DFT results

When Mn2C [No. 58] (FM configuration) is calculated with HSE, the density of states within about 0.4 eV of the Fermi level is 0.298 states/eV per atom, the spin polarisation near the Fermi level is -33.36 % and the largest spin moment on one atom is 2.608 μB. We ran LDA on Ni4In3Sn3 [No. 13] and found that its density of states within about 0.4 eV of the Fermi level is 0.422 states/eV per atom. We ran mBEEF on HfPd6Al [No. 38] and found that its density of states within about 0.4 eV of the Fermi level is 0.490 states/eV per atom. When manganese monogermanide [No. 191] (ferromagnetic (0001) planes stacked antiferromagnetically) is calculated with HSE, the density of states within about 0.4 eV of the Fermi level is 0.475 states/eV per atom, the largest spin moment on one atom is 3.708 μB and the energy relative to the ferromagnetic start is 156.1 meV per Mn atom. In experiments on MnGe (P213), the ordered moment is 1.81 μB (for Mn, in a model of a helix of constant moment, at 1.8 K, by neutron diffraction, on a powder). We ran r²SCAN on Ti3Ru3IrPt2Sn3 [No. 44] (uniaxial strain ε = +2.25% along [100]) (remark: doubtful: the average over energy may be far from the value at the Fermi level itself, and can even change the other way) and found that its density of states within about 0.4 eV of the Fermi level is 0.330 states/eV per atom. We ran LDA on NbMn8Ni3 [No. 156] and found that its density of states within about 0.4 eV of the Fermi level is 1.422 states/eV per atom and its largest spin moment on one atom is 0.000 μB. We ran BLYP on Cr3Mo3Si2 [R-3] (at 7.5 GPa) and found that its density of states within about 0.4 eV of the Fermi level is 0.661 states/eV per atom. We ran HSE on Al2BN2Sb [P3m1] and found that its density of states within about 0.4 eV of the Fermi level is 0.091 states/eV per atom. We ran LDA on W4ReMo3Sn4 [No. 38] (-1.5% equibiaxial strain in (100)) and found that its density of states within about 0.4 eV of the Fermi level is 0.434 states/eV per atom. When Ni12In3Sn [P4/mmm] is calculated with r²SCAN, the density of states within about 0.4 eV of the Fermi level is 0.727 states/eV per atom, the spin polarisation near the Fermi level is -46.07 % and the largest spin moment on one atom is 0.350 μB. When Bi3RuFe2O9 [No. 164] is calculated with GGA-PBEsol, the density of states within about 0.4 eV of the Fermi level is 0.592 states/eV per atom, the spin polarisation near the Fermi level is -46.09 % and the largest spin moment on one atom is 2.577 μB. We ran r²SCAN on Mo10B4AsP [I422] and found that its density of states within about 0.4 eV of the Fermi level is 0.634 states/eV per atom.